Simulation summary

We ran r2SCAN+rVV10 on corundum-type Ta2Mg4O9 and found that its volume is 10.7 Å³ per atom. In the lab, it shows a volume of 10.82 Å³/atom (diffraction).
When AlNi2Lu2 [Immm] is calculated with r2SCAN, the volume is 17.5 Å³ per atom.
We ran r2SCAN+rVV10 on TlCs4I5 [I4] and found that its volume is 53.7 Å³ per atom.
When cadmium diarsenide [I4122] is calculated with r2SCAN, the volume is 25.4 Å³ per atom.